Calculated properties

r2SCAN+rVV10 run on tetragonal U2SbN2 in I4/mmm, no. 139 finished: net spin moment = 0.60 Bohr magnetons per atom
r2SCAN run on orthorhombic YWB4 in Pbam, no. 55 finished: density = 8.25 g cm⁻³, formation energy ΔE_cp relative to the most competing phases = -44 meV/atom, cohesive energy per atom = 6.78 eV atom⁻¹
r2SCAN+U run on monoclinic CrO2 in C2/m, no. 12 finished: calculated electronic band gap = 0.00 eV
HSE06 run on orthorhombic LiB3O5 in Amm2, no. 38 finished: calculated direct band gap = 4.88 eV, density = 2.14 g cm⁻³, formation energy ΔE_cp relative to the most competing phases = 172 meV/atom; vs expt.: LiB3O5 (Pna21): band gap = 7.78 eV (298 K, direct), density = 2.4 g/cm³ (single crystal)
HSE06 run on hexagonal BaW2O7 in P-6m2, no. 187 finished: net spin moment = 0.00 Bohr magnetons per atom
HSE06 run on TlGaTe2 in I4/mcm finished: calculated electronic band gap = 1.01 eV; vs expt.: band gap = 0.84 eV (thermal gap from electrical transport)
PBE run on tetragonal TiNi2ZnSb2 in P-4m2, no. 115 finished: density = 7.45 g cm⁻³, formation energy ΔE_cp relative to the most competing phases = -63 meV/atom, cohesive energy per atom = 3.97 eV atom⁻¹, total density of states (TDOS) at E_F = 0.08 per eV per atom
DD-r2SCANH with spin-orbit coupling run on Lu2MgS4 in Pnma finished: calculated electronic band gap = 4.13 eV
r2SCAN run on hexagonal Sc3RhPt2Al3 in P-62m, no. 189 finished: net spin moment = 0.00 Bohr magnetons per atom
r2SCAN+U run on monoclinic MnHAsO4 in P21/m, no. 11 finished: shear modulus of elasticity = 80 GPa, elastic modulus (E) = 202 GPa
PBE run on ScCuSn in P63mc finished: density = 6.48 g cm⁻³, cohesive energy per atom = 4.15 eV atom⁻¹, total density of states (TDOS) at E_F = 0.18 per eV per atom
r2SCAN+rVV10 run on trigonal MnH2 in P-3m1, no. 164 finished: maximum magnetic moment on an individual atom = 2.82 μB, μ_0M_s = 0.00 T, absolute spin polarisation at the Fermi level = 0.0 %, ferromagnetic stabilization energy relative to the lowest competing magnetic order = -29.3 meV per magnetic atom
PBE run on cubic Sr3CaF8 in Pm-3m, no. 221 finished: cell volume per atom = 16.0 Å^3/atom
HSEsol run on Ca2PdN2 in Immm finished: cell volume per atom = 14.1 Å^3/atom
r2SCAN run on cubic HfTaW4 in F-43m, no. 216 finished: density = 17.12 g cm⁻³, cohesive energy per atom = 7.77 eV atom⁻¹, total density of states (TDOS) at E_F = 0.41 per eV per atom
r2SCAN+rVV10 run on trigonal Ta5C3Sb in P-3m1, no. 164 finished: cell volume per atom = 14.6 Å^3/atom